Simulation summary

Stillinger-Weber (force field) run on zinc blende CdSe finished: volume = 28 Å³/atom [experiment: CdSe (P63mc): volume 28.05 Å³/atom (diffraction)]
DFT (r2SCAN) run on Y3PtPd2Sn3 [P-62m], (10-10) surface, 19.3 Å film finished: surface energy = 1.3 J/m2
r2SCAN+SOC run on CaIrAl4Si2 [P4/mmm] finished: density of states within about 0.4 eV of the Fermi level = 0.198 states/eV per atom
DFT (PBEsol) run on ZrTi2N3 [P-3m1], Pb substituting for Zr, 1 in 8 finished: substitution energy = 7.8 eV
vdW-DF-cx run on Sr₉LaPd₄In₂ [P1, no. 1], closely spaced dopants (remark: doubtful: it includes the strain energy of another functional's geometry) finished: interaction energy of the pair (negative for attraction) = 0.046 eV
HSEsol run on FeCo₁₀Ni [Pmm2, no. 25] finished: magnetic moment = 1.8 μB/atom
SevenNet-0 (machine-learned potential) run on RuCo₃(101̄0) surface [P3̄m1, no. 164], 11.1 Å slab finished: surface energy = 2.2 J/m2
DFT (r2SCAN) run on InAl₂BN₄ [P4̄2m, no. 111], Ti-for-In substitution, 1 of 8 replaced finished: substitution energy = -3.0 eV
r2SCAN+rVV10 run on YSeF [P4/nmm], neutral F vacancy, 24-atom cell, from the pure elements finished: formation energy = 6.3 eV
optB88-vdW run on TiSTe [R3̄m, no. 166], 2D sheet, 3-layer (remark: doubtful) finished: work function = 4.8 eV
DFT (r2SCAN) run on Cd₂Zn₂S₃Se [P3m1, no. 156] finished: calculated widest gap near the Fermi level = 1.685 eV, calculated gap between filled and empty levels = 1.685 eV
DFT (r2SCAN) run on Cr₂As [P4/nmm, no. 129], Mo-for-Cr substitution (9-fold site), 1 of 16 replaced (remark: doubtful) finished: density of states within about 0.4 eV of the Fermi level = 0.555 states/eV per atom, spin polarisation near the Fermi level = -7.65 %, net spin moment of the cell = 2.805 μB, largest spin moment on one atom = 3.327 μB
hybrid DFT (HSE06) run on Sr₂Cu₃O₅ [Cmmm, no. 65] finished: calculated band gap = 0.0 eV
HISS run on Nb2RuSi2 [P4/mbm], (100) surface, 9.1 Å film finished: calculated band gap = 0.0 eV
HSE06+D3(BJ) run on HfPt₂Se₃Te₃ [Cm, no. 8], 2D sheet, thickness 1 layer (remark: doubtful: this k-mesh is coarse for a metal) finished: electron affinity = 4.3 eV
DFT (r2SCAN) run on SrW₂O₆(010) surface [C2/m, no. 12], 13.2 Å slab finished: surface energy = 1.0 J/m2
DFT (r2SCAN) run on Sr₅Se₄Te [I4/m, no. 87], S-for-Se substitution, 1 of 16 replaced finished: substitution energy = -0.1 eV
DFT (r2SCAN) run on Zr2TiZn3, (101) film, about 12 Å thick ({310} on the underlying cubic axes), with Cd for the outermost Zn finished: spin polarisation near the Fermi level = 6.91 %, largest spin moment on one atom = 1.060 μB
DFT (PBEsol) run on Al₃BAs₄ [Cm, no. 8] finished: formation energy = -0.2 eV/atom
DFT (r2SCAN) run on In4Ga3AlSb8 [Cm], neutral In-on-Ga antisite (site 2 of 3), 32-atom cell, from the pure elements finished: formation energy = -0.1 eV
DFT (r2SCAN) run on β-BiFeO₃(001) surface [Pnma, no. 62], 8.1 Å slab (remark: not the ground state; doubtful) finished: surface energy = 0.7 J/m2
PET-OMat-S (machine-learned potential) run on MgCdZnSe₃ [P3m1, no. 156], neutral Mg-site vacancy, supercell size: 54 atoms, reference: pure elements finished: formation energy = 3.9 eV
HISS run on Hf6InN [R-3], (11-20) surface, 12.6 Å film (remark: doubtful: it includes the strain energy of another functional's geometry) finished: surface energy = 2.2 J/m2
r2SCAN+D3(BJ) run on ScPo(112̄0) surface [P6₃/mmc, no. 194], 8.0 Å slab finished: surface energy = 0.6 J/m2